Calculated properties

With PBEsol, we obtain for perovskite CaNbO3 a net magnetization of 0.00 μB/atom.
With r2SCAN, we obtain for Ti2IrGa3 (P63/mmc) a calculated density of 9.04 g/cm3, a decomposition energy ΔEd (compound minus competing phases) of 77 meV per atom, an atomisation energy per atom of 4.77 eV atom⁻¹ and a total density of states (TDOS) at EF of 0.42 per eV per atom.
Calculations on Ni2CoSe4 (Cm) with r2SCAN+rVV10 yield a highest magnetic moment on any atom of 0.73 μB, a volume magnetization μ0M of 0.01 T and an absolute value of the spin polarization at EF of 33 %.
Calculations on Ru2TcGa (Fm-3m) with r2SCAN yield a highest magnetic moment on any atom of 1.50 μB, a volume magnetization μ0M of 0.00 T, an absolute value of the spin polarization at EF of 0.00 % and a magnetic energy difference ΔE = E_other − EFM (lowest-energy other order) of -85 meV per magnetic atom.
With RPBE, we obtain for cobalt ludwigite (Co3O2(BO3)) (compare: mixture) a GGA-RPBE atomic volume of 9.56 Å3/atom, a RPBE enthalpy of formation ΔHf at 0 K of -1.100 eV atom⁻¹ and a RPBE max. site moment of 2.39 μB. Measurements on Co3O2(BO3) (Pbam) find a volume of 9.17 Å³/atom (diffraction).
Calculations on BaP2 (P21/c) with r2SCAN+rVV10 yield an average volume per atom of 26.6 Å3/atom.
With HSE06, we obtain for LaInO (P4/nmm) a calculated density of 6.23 g/cm3 and a decomposition energy ΔEd (compound minus competing phases) of 43 meV per atom.
Calculations on Zr5Ge2Te4 (R-3m) with phonons alone in PBEsol, at 300 K yield an electron mean free path at 300 K of 3.7 nm.
With r2SCAN+rVV10, we obtain for Y4Bi3Te (I4/mmm) an average volume per atom of 30.6 Å3/atom.
With derived from AMSET without the carriers' screening of phonons (r2SCAN's bands fitted to HSE06's, with spin-orbit coupling), and from the phonons' Boltzmann equation (r2SCAN), we obtain for Cu2CdGeTe2S2 (C2) a maximum n-type thermoelectric figure of merit at 600 K (κL scaled from 300 K) of 0.279.
With HSE06, we obtain for MgZn2Se3 (Cmc21) a net magnetization of 0.00 μB/atom.
Calculations on PtGeTe (P213) with HSE06 yield a theoretical direct band gap of 0.87 eV.
Calculations on fergusonite TmNbO4 with Boltzmann equation in r2SCAN yield an off-diagonal share of the lattice thermal conductivity at 300 K from r2SCAN Boltzmann transport of 7.85 %, a r2SCAN Boltzmann-transport lattice thermal conductivity anisotropy (highest/lowest direction) at 300 K of 1.37, a minimum principal component of κph(300 K) from the BTE at the r²SCAN level of 4.25 W/mK, an average frequency-normalised phonon linewidth at 300 K (Boltzmann transport, r2SCAN) of 2.45 % and a r²SCAN-calculated mean κph at 300 K of 5.2 W/mK.
With r2SCAN, we obtain for Nb5Ga (Cmmm) an average volume per atom of 17.5 Å3/atom.
Calculations on SiSeS (P21/c) (temperature: 300) with Boltzmann equation in the hybrid HSE06+D3 yield an orientationally averaged κph at T = 300 K from the BTE with HSE06 force constants of 4.37 W/mK, a κL along the lowest-κ direction at 300 K (HSE06, BTE) of 1.68 W/mK, a lattice thermal conductivity anisotropy ratio κ_max/κ_min at 300 K (BTE, HSE06) of 4.43, a phonon ⟨Γ/ω⟩ at 300 K (HSE06, BTE) of 0.78 % and a ratio of coherences' conductivity κC to total lattice thermal conductivity at 300 K (Boltzmann equation, HSE06) of 1.91 %.
Calculations on vacancy-ordered double perovskite Cs2TiCl6 with r2SCAN+rVV10 yield a net magnetization of 0.00 μB/atom.
With r2SCAN, we obtain for Na3BiO4 (P2/c) a modulus of rigidity of 45 GPa and a Young's modulus of elasticity of 111 GPa.
With r2SCAN+U, we obtain for RaLaMn2O6 (P4/mmm) a highest magnetic moment on any atom of 3.16 μB, a volume magnetization μ0M of 0.66 T, an absolute value of the spin polarization at EF of 100 % and a magnetic energy difference ΔE = E_other − EFM (lowest-energy other order) of 38 meV per magnetic atom.
With r2SCAN+rVV10, we obtain for a (30-1) slab of Hg2Cd2ZnSe5 (C2) a surface energy of 0.42 J/m^2.
With r2SCAN+rVV10, we obtain for 1T-ZrTe2 (P-3m1) a width of the photon-energy interval showing hyperbolic behaviour of 0.01 eV, a chroma √(a*² + b*²) of 20, a CIE L* of 66.4, an a* (CIE 1976 L*a*b*) of 12, a yellowness (b*) of 16 and a minimum plasma energy over polarizations of 1.10 eV.
Calculations on CrSbO4 (Cmmm) with r2SCAN+U with the gap of HSE06, with independent particles yield a k_film(248 nm) of 0.18 and an optical constant n of the film at a wavelength of 248 nm of 2.48.
With HSE06 with spin-orbit coupling where it matters, over all directions, we obtain for Ag2CdGeTe4 (I-4) an electron band mass of 0.09 m0.
Calculations on Ag2CdSnSe3S (Cm) with r2SCAN+rVV10 yield a modulus of rigidity of 12 GPa and a Young's modulus of elasticity of 33 GPa.
Calculations on a (411) slab of Pd8Te (I4/mmm) with r2SCAN yield a surface energy of 1.36 J/m^2.
Calculations on Sb3AsTe6 (R3m) with r2SCAN+D4 with independent particles and HSE06's gap, at long wavelengths yield a long-wavelength birefringence in the independent-particle approximation of 0.728 and a n(0) (IPA) of 6.41.
With Meep, on r2SCAN, we obtain for FeSi-type ReSi a WGP ER (λ = 365 nm) of 33.1 dB and a 365 nm transmittance as a wire-grid polarizer of 64 %.
Calculations on Cu2InAlTe4 (I-4) with r2SCAN+rVV10 yield a net magnetization of 0.00 μB/atom.
Calculations on a (100) slab of Pm3CO2 (C2/c) with r2SCAN yield an E_vac − EF of 3.11 eV.
Calculations on skutterudite CoAs3 with r2SCAN yield an enthalpy of formation of -0.28 eV atom⁻¹.
With r2SCAN, we obtain for BaZn2(BO3)2 (P212121) an enthalpy of formation of -2.44 eV atom⁻¹.
Calculations on AgAlSiTe4 (I-4) with r2SCAN+rVV10 yield a r2SCAN-BTE phonon thermal conductivity at 300 K, maximised over all directions of 2.53 W/mK and a relative increase in κph at T = 300 K with all elements monoisotopic (r²SCAN including dispersion forces) of 1.63 %.
Calculations on Dy2NiAs2 (P63/mmc) with r2SCAN yield an enthalpy of formation of -1.43 eV atom⁻¹.